DFT results

Formula, Symmetry, Case, Theory, Remark, Result, observed
SrZnGe₂O₆, R-3, -, PBEsol+D3(BJ)+U, -, computed lowest direct bandgap 3.617 eV, -
Sn₂ZrPbO₆, P4mm, -, HSE06, -, computed lowest direct bandgap 3.323 eV, -
ScAgSe₂, P-3m1, (10-10)-plane biaxial strain: +2.25%, HSE12, -, computed lowest direct bandgap 2.667 eV, -
Ca₂SiSe₄, P2₁/m, -, M06, -, computed lowest direct bandgap 3.649 eV, -
Sr3MoO6, P21/c, +1% biaxial strain in the (100) plane, HSE06, -, computed lowest direct bandgap 3.856 eV, -
lithium tetraselenophosphate, Pmn2₁, "(010)-plane biaxial strain: -2.4%, cell clamped out of plane", HISS, -, computed lowest direct bandgap 3.354 eV, -
SrPdTe, I4₁md, -, PBEsol0, -, computed lowest direct bandgap 1.526 eV, -
B8P6SbAs, Amm2, -3.6% uniaxial strain along [001], HSE06, -, computed lowest direct bandgap 1.382 eV; reciprocal of the direction-averaged inverse hole effective mass 0.298 m0; E_strain 15.38 meV/atom; uniaxial normal stress (compression negative) -10.75 GPa, -
Ga3In4As4Sb3, R3m, -, HSE06, -, computed lowest direct bandgap 0.412 eV, -
C₄H₆, C2/m, "(001)-plane biaxial strain: -2.25%, cell clamped out of plane", SCC-DFTB+LJ (tight binding), -, computed lowest direct bandgap 6.893 eV, -
BaSrCa₂P₂O, I4mm, -, DD-RSH-CAM, -, computed lowest direct bandgap 1.623 eV, -
SrMg₅P₄, P-3m1, +2.25% shear deformation between [11-20] and [0001], GLLB-SC, -, computed lowest direct bandgap 3.305 eV, -
hexagonal zinc(II) sulfide, -, -, DD-r²SCANH, -, computed lowest direct bandgap 3.800 eV, "band gap = 3.91 eV (2H, 2 K, gap at Gamma)"
Se, C2221, -1% uniaxial strain along [010], HSE06+D3(BJ), -, computed lowest direct bandgap 2.063 eV; reciprocal of the direction-averaged inverse hole effective mass 0.825 m0, "unstrained Se (P3221): smallest direct gap = 1.95 eV (at an unstated temperature); unstrained Se (trigonal, P3121): hole mass = 1.4 m_e (density-of-states)"
C₂₀H₁₈, C2, (001)-plane biaxial strain: +3.6%, HLE16, -, computed lowest direct bandgap 3.456 eV, -
beta-GaS, P63/mmc, at 4 GPa, r²SCAN+D3(BJ), -, computed lowest direct bandgap 2.182 eV, "GaS (P63/mmc) at ambient pressure: smallest direct gap = 2.83 eV (single crystal, 298 K, peak position, possibly excitonic, reflection peak)"
In₂GaAlP₄, R3m, -, HSE03, -, computed lowest direct bandgap 1.525 eV, -
InLuGe2O7, C2/m, -, r²SCAN, -, computed lowest direct bandgap 3.495 eV, -
C₁₀H₁₀Cl₄N₂Pt, C2/m, at p = 2 GPa, r²SCAN+D3(BJ)-ATM+SOC, -, computed lowest direct bandgap 0.857 eV, -
Ge₂SnSiO₈, Pmmm, -, HSE06, -, computed lowest direct bandgap 3.564 eV, -
RbNaCu₂H₄, F-43m, -, HSE06, -, computed lowest direct bandgap 3.195 eV; reciprocal of the direction-averaged inverse hole effective mass 0.608 m0, -
xenon, P6₃/mmc, (0001)-plane biaxial strain: -2.4%, HSE06+D3, -, computed lowest direct bandgap 7.360 eV; E_strain 1.263 meV/atom; half-trace of the in-plane stress tensor (compression negative) -0.109 GPa, unstrained Xe (Fm-3m): band gap = 9.3 eV (exciton series limit in absorption and reflection)
CsNa₂TaSe₄, I-42m, -, DD-PBE0, -, computed lowest direct bandgap 3.465 eV, -
CaPb₂Hf₃O₉, Cmmm, at p = 3 GPa, DSH, "doubtful: differences from other cells or methods may come from unequal k-meshes, smearings or other settings", computed lowest direct bandgap 5.004 eV, -
SnSeS, P-4m2, -, HSE06+D3(BJ), -, computed lowest direct bandgap 1.185 eV, -
MgZn₅Se₂Te₄, P3m1, -, HSE06, -, computed lowest direct bandgap 1.664 eV, -
Pb₃Zn₄Se₇, Cm, -, HSE06, -, computed lowest direct bandgap 1.806 eV, -
zinc metasilicate, R-3c, -, HSE06, -, computed lowest direct bandgap 5.786 eV; reciprocal of the direction-averaged inverse hole effective mass 2.129 m0, -
BaCaZr₂O₆, P4/mmm, at the lattice parameters of BaCaTi₂O₆, v2-sregTM, -, computed lowest direct bandgap 3.682 eV, -
SrCa₂Al₄O₉, R32, -, GW (G0W0 from PBE), -, computed lowest direct bandgap 5.109 eV, -
β-SbO2, C2/c, -, GW (G0W0 from r²SCAN), -, computed lowest direct bandgap 4.144 eV, "SbO2 (Pna21): band gap = 3.26 eV (powder, UV-vis absorption at room temperature)"
RbTeO₄F, P-1, -, HSE06, -, computed lowest direct bandgap 4.473 eV, -